Calculated properties

With LDA+U, we obtain for monoclinic VMgSe₂ (C2/m, no. 12) a total magnetic moment per atom of 0.0 μB/atom.
Calculations on trigonal Fe₂SrSe₆ (P3̄1m, no. 162) with vdW-DF2 (remark: doubtful: the cell's symmetry or starting geometry may have kept it from a lower structure) yield a total magnetic moment per atom of 0.4 μB/atom.
Calculations on orthorhombic MnCa₂O₃ (Immm, no. 71) ([010] axis strained uniaxially by +3.6%) with HSE06 yield a total magnetic moment per atom of 0.0 μB/atom.
Calculations on hexagonal FeGe ([0001] axis strained uniaxially by -3%) with PBEsol yield a total magnetic moment per atom of 0.6 μB/atom. When FeGe (P213) is measured, the net moment is 0.5 μB/atom (on a bulk sample).
Calculations on trigonal Pd₄Co₃Fe₃ (P3m1, no. 156) with PBEsol yield a total magnetic moment per atom of 1.4 μB/atom.
Calculations on monoclinic FeRuSr₂S₆ (C2/m, no. 12) with r²SCAN yield a total magnetic moment per atom of 0.6 μB/atom.
Calculations on cubic spinel Mn₂MgO₄ with r²SCAN yield a total magnetic moment per atom of 1.1 μB/atom. As measured, Mn2MgO4 (phase not stated) has a saturation moment per atom of 0.029 μB (4.2 K, approximate).
With r²SCAN, we obtain for tetragonal CrPbLi₂O₄ (I4̄2m, no. 121) a total magnetic moment per atom of 0.2 μB/atom.
Calculations on trigonal Zn₂Cr₄CP (P3̄m1, no. 164) with PBEsol+SOC (remark: doubtful) yield a total magnetic moment per atom of 0.0 μB/atom.
With PBEsol, we obtain for hexagonal Ir₆UGe₆ (P6/mmm, no. 191) (remark: not the ground state; doubtful) a total magnetic moment per atom of 0.2 μB/atom.
Calculations on HfCrAl6 (P4/mmm) with LDA yield a total magnetic moment per atom of 0.2 μB/atom.
Calculations on hexagonal SnCrO₂ (P6₃/mmc, no. 194) (moments aligned ↑↑↓↓) with AM05 yield a total magnetic moment per atom of 0.0 μB/atom.
Calculations on orthorhombic PtFe₈Cu (Cmmm, no. 65) with PBEsol yield a total magnetic moment per atom of 1.9 μB/atom.
With HSE06, we obtain for monoclinic Cu₂USr₂S₅ (C2/m, no. 12) ([001] axis strained uniaxially by +3%) a total magnetic moment per atom of 0.2 μB/atom.
With HSE06, we obtain for MnRu4Pb3 (I4/mmm) (+1.6% biaxial strain in the (001) plane) a total magnetic moment per atom of 0.0 μB/atom.
Calculations on LuFeNO (P4/mmm) (spins up-down-up-down) with LDA yield a total magnetic moment per atom of 0.0 μB/atom.
With PBEsol, we obtain for tetragonal CoTi₅ (P4/mmm, no. 123) a total magnetic moment per atom of 0.0 μB/atom.
Calculations on tetragonal RuIrMnTi (P4₂/mmc, no. 131) with r²SCAN yield a total magnetic moment per atom of 1.0 μB/atom.
With PBEsol, we obtain for tetragonal AlPt₂Cr (P4/mmm, no. 123) a total magnetic moment per atom of 0.0 μB/atom.
With BEEF-vdW, we obtain for tetragonal Cu₂GdGe₂ (I4/mmm, no. 139) a total magnetic moment per atom of 1.4 μB/atom.
With PBEsol, we obtain for rhombohedral SmAgSe₂ (R3̄m, no. 166) (keeping the NaSmSe₂ lattice) a total magnetic moment per atom of 1.3 μB/atom.
With r2SCAN-L, we obtain for FeGaO3 (P63/mmc) (spins parallel) a total magnetic moment per atom of 1.0 μB/atom. In the lab, FeGaO3 (orthorhombic Pc2_1n, Pna21) shows a saturation moment per atom of 0.09 μB (ceramic, 5 K, vibrating sample magnetometry).
Calculations on tetragonal Sn₃Ir₄FeLa₂ (P4̄m2, no. 115) with PBEsol yield a total magnetic moment per atom of 0.3 μB/atom.
With r²SCAN, we obtain for tetragonal ordered FeNi₆Al₀.₅Ga₀.₅ (I4/mmm, no. 139) a total magnetic moment per atom of 0.8 μB/atom.